CsCdSb (space group #194) by HSE06 with spin-orbit coupling => ΔEg (smallest vertical gap minus band gap, HSE06 with SOC) 0.00 eV, HSE06 band gap reduction due to spin-orbit coupling 0.22 eV
hexagonal Ti5Si3 by DFT (r2SCAN) => ΔEf -0.80 eV/atom; vs experiment: formation enthalpy -138 kcal/mol (298 K)
Zr5Fe2H12 (space group #65), double counting: fixed, kelvin: 600 by PBEsol+DMFT at 600 K with a fixed double counting => magnetic-ion character at the poorer band edge in DMFT, set to 0 if gapless or if a wide band determines the gap 0.0 %
BeP2O4F4 (space group #98) by r²SCAN+rVV10 => volumetric mass density 1.28 g cm⁻³, decomposition energy ΔEd (compound minus competing phases) 6 meV per atom, cohesive energy 5.09 eV/atom
AlSeCl7 (space group #143) by r²SCAN+rVV10 => cell volume per atom 29.5 Å3/atom; vs experiment: AlSeCl7 (P1): volume 28.02 Å³/atom (diffraction)
MnCl2 (space group #136) by a study of an altermagnet's splitting in HSE06 (with r²SCAN+U's k-mesh correction) => mean AM spin splitting at the HSE06 level 0.122 eV
MnGa2 (space group #139) by DFT (r2SCAN) => ΔEf -0.04 eV/atom
Hf2Pd2Tl (space group #127) by DFT (r2SCAN) => ΔEf -0.53 eV/atom